DFT results

LDA run on Ruddlesden-Popper Sr₂TiO₄ finished: volumetric mass density = 5.217 g/cm^3, average nearest-neighbor distance = 2.080 Å, lattice parameter a = 3.839 Å, unit cell dimension c = 12.40 Å, mean distance d_avg of the 9 nearest atoms from the Sr site = 2.649 Å; vs measured: density = 4.7 g/cm³, a = 3.884, c = 12.589 Å (295 K, powder XRD)
PBEsol run on tetragonal Pb₂HfZrO₆ (space group I4/m) finished: volumetric mass density = 9.386 g/cm^3, average nearest-neighbor distance = 2.184 Å, lattice parameter a = 5.759 Å, unit cell dimension c = 8.323 Å, mean distance d_avg of the 6 nearest atoms from the Zr site = 2.092 Å
PBEsol run on trigonal MgPb₂S₂Se (space group P3m1) finished: volumetric mass density = 5.294 g/cm^3, average nearest-neighbor distance = 2.648 Å, lattice parameter a = 4.095 Å, unit cell dimension c = 12.56 Å, mean distance d_avg of the 4 nearest atoms from the Pb site = 2.881 Å
PBEsol run on B2 ScRu (space group Pm3̄m), +1.5% uniaxial strain along [110] finished: volumetric mass density = 7.581 g/cm^3, average nearest-neighbor distance = 2.729 Å, shortest Ru–neighbor distance in the first coordination shell = 2.729 Å, maximum first-shell Ru–neighbour separation r_max = 2.769 Å, average strain perpendicular to the loading direction = -0.491 %; vs measured: unstrained ScRu (B2, Pm-3m): density = 7.4 g/cm³